DFT results

As measured, ZnO (P63mc) has a highest zone-centre phonon of 551.7 cm⁻¹ (single crystal, 10 K, inelastic neutron scattering). Within PBE, ZnO (zinc(II) oxide) (F4̄3m) (remark: without LO-TO splitting) is found to have an ω_max(Γ) of 359 1/cm.

Experimentally, Li3Pb (Fm-3m) has a volume of 18.69 Å³/atom (diffraction). Li₃Pb (Fm3̄m) was studied in PBE, where its volume equals 19.3 Å^3/atom.

Rh₆PbGe (P6̄m2) (biaxial ε∥ = +1.2%, (0001) plane) was studied in SevenNet-0 (machine-learned potential), where its E(ε) − E(0) equals 2.707 meV atom⁻¹ and its average in-plane normal stress (+ tensile, − compressive) equals 2.296 GPa.

Co₂AgCu₃ (Pm) was studied in LDA, where its density of states N(E) averaged over approximately EF ± 0.2 eV equals 0.895 states/eV per atom, its spin polarisation near the Fermi level equals -58.58 % and its largest local magnetic moment (spin contribution) equals 1.474 μB.

Within PBE, KLaIrO₄ (I4mm) (remark: doubtful: it includes the strain energy of another functional's geometry) is found to have an enthalpy of formation of -1.80 eV/atom.

Pt₂SSe₃ (P2/m) (ε_[010] = -1.5%, uniaxial) was studied in GFN1-xTB (tight binding), where its calculated energy gap equals 0.00 eV.

A sheet of WZrS₄ was studied in PBEsol, where its enthalpy of formation equals -1.01 eV/atom.

When unstrained HfTiO4 (Pbcn) is measured, the density is 7.21 g/cm³. HfTiO₄ (hafnium titanate) (Pmn2₁) (ε_[010] = -3%, uniaxial) was studied in PBEsol, where its a equals 3.840 angstrom, its b lattice parameter equals 6.021 angstrom, its c-axis length equals 9.440 angstrom, its density ρ equals 4.417 g cm⁻³, its average nearest-neighbour interatomic distance equals 1.877 angstrom and its d_min(Hf–first shell) equals 1.924 angstrom.

Sc₄Pt₅Ni₂Ge₂ (Pbam) was studied in PBE, where its enthalpy of formation equals -0.89 eV/atom.

Mn3Ni2Si (Fd-3m) (+1% biaxial strain in the (001) plane) was studied in PBEsol, where its density of states N(E) averaged over approximately EF ± 0.4 eV equals 0.738 states/eV per atom, its spin polarisation near the Fermi level equals -23.58 %, its largest local magnetic moment (spin contribution) equals 3.264 μB, its E(ε) − E(0) equals 2.090 meV atom⁻¹ and its average in-plane normal stress (+ tensile, − compressive) equals 2.926 GPa.

Within rigid-ion Morse (force field), polar orthorhombic zirconium dioxide (biaxial ε∥ = +1%, (001) plane) is found to have a min. optical phonon freq. at Γ (imag. as negative) of 184.5 1/cm.

Within PET-OMAD-S (machine-learned potential), CaI₂ (calcium iodide) (Pnnm) is found to have a bulk modulus of 18 GPa.

Within r2SCAN, HfZr₂Ti₃N₆ (C2/m) (biaxial ε∥ = -0.5%, (001) plane) is found to have a density of states N(E) averaged over approximately EF ± 0.4 eV of 0.417 states/eV per atom, an E(ε) − E(0) of 1.080 meV atom⁻¹ and an average in-plane normal stress (+ tensile, − compressive) of -2.929 GPa.

Within PBE, ZrSiC2 (P63mc) (on the lattice of TiSiC2) is found to have an average nearest-neighbour interatomic distance of 1.906 angstrom and a mean Zr-site bond distance (CN = 4) of 2.075 angstrom.

MnCoB₄ (Pmm2) (biaxial ε∥ = +2.4%, (001) plane) was studied in PBE, where its density of states N(E) averaged over approximately EF ± 0.2 eV equals 0.267 states/eV per atom.

In the lab, HfO2 (P21/c) shows a volume of 11.53 Å³/atom (diffraction). Within PBE+D3(BJ), ferroelectric orthorhombic hafnia is found to have a volume of 11.2 Å^3/atom.

Ge₇Si₅ (P3m1) was studied in HSE06, where its calculated smallest valence-to-conduction band gap at the same k-point equals 0.961 eV.

Within optB88-vdW, Ni₃Sn₂Sb₂ (C2/m) (biaxial ε∥ = -1%, (100) plane) is found to have a volume of 19.0 Å^3/atom.

Within PBEsol, Ca₃Mg₃N₄ (P2/m) (remark: doubtful) is found to have a hole eff. mass (directional harmonic avg.) of 1.744 mₑ.

Within SevenNet-0 (machine-learned potential), SrCa6Ge (P4/mmm) is found to have a Hill-averaged shear modulus GH of 5.34 GPa, a Young's modulus E in the Hill approximation of 14.57 GPa, an elastic modulus C11 of 20.56 GPa, an elastic modulus C12 of 17.19 GPa, an elastic modulus C13 of 14.62 GPa and an elastic modulus C33 of 29.94 GPa.

Experimentally, SnTe (NaCl structure (B1), Fm-3m) has a formation enthalpy of -61.2 kJ/mol (298 K). Within r2SCAN, SnTe (P63/mmc) (remark: doubtful: it includes the strain energy of another functional's geometry) is found to have an enthalpy of formation of -0.10 eV/atom.

Within PET-OMat-S (machine-learned potential), Fe₆Co (C2/m) (ε_[001] = -0.5%, uniaxial) is found to have a volume of 11.4 Å^3/atom.

KLaCrO₄ (I4mm) was studied in PBE, where its density of states N(E) averaged over approximately EF ± 0.2 eV equals 0.704 states/eV per atom, its spin polarisation near the Fermi level equals 99.99 % and its largest local magnetic moment (spin contribution) equals 1.896 μB.

Within AM05, TaNbMoP₃ (R3) (remark: doubtful: it includes the strain energy of another functional's geometry) is found to have an enthalpy of formation of -0.95 eV/atom.